Computed values

[PBEsol] Rb2ZnCl2Br2 (I4/mmm) (remark: doubtful): hole mass (harmonic mean over directions) = 1.847 m_e
[r²SCAN] zinc monoxide (R3m): volume = 11.8 Å³ per atom [experiment: ZnO (P63mc): volume 11.80 Å³/atom (diffraction)]
[r²SCAN] ZnMoN2 (P6_3/mmc): calculated band gap = 0.46 eV
[PBEsol] LaYNi4In2 (P-6m2): bulk modulus = 84 GPa